## PdKRb2F6 (I4/m, No. 87), neutral fluorine self-interstitial (F_i), 30-atom cell, from the pure elements
r2SCAN+SOC results
formation energy: -1.29 eV

## stannite SnHgCu2Te4, molybdenum on the tin site (Mo_Sn), 1 in 4
r2SCAN meta-GGA results
remark: doubtful
substitution energy: 1.56 eV

## MoWS2Se2 (P2/m)
r2SCAN+D3(BJ) results
remark: doubtful
electron effective mass: 0.66 m_e

## Al2FeMn (I-4m2, No. 119)
HISS results
magnetic moment: 1.47 μB/atom
measured: Al2FeMn (alloy, Pm-3m): saturation moment per atom = 0.44 μB (2 K, SQUID)

## NbSiC2 (Pmn21)
PET-OMat-S (machine-learned potential) results
remark: without LO-TO splitting
highest zone-center phonon: 746 cm-1

## (1 0 0)-oriented Pd2Mo surface (Cmcm, No. 63), 16.4 Å film
r2SCAN meta-GGA results
mean distance to the nearest neighbour: 2.735 Å
distance between the film's outermost nuclei: 15.15 Å
shortest distance between two atoms: 2.722 Å

## K2SbBr5 (C2)
DFT (PBEsol) results
remark: doubtful
electron effective mass: 0.41 m_e

## Ga4Rh5Ta (P4/mmm, No. 123)
r2SCAN meta-GGA results
density of states within about 0.4 eV of the Fermi level: 0.348 states/eV per atom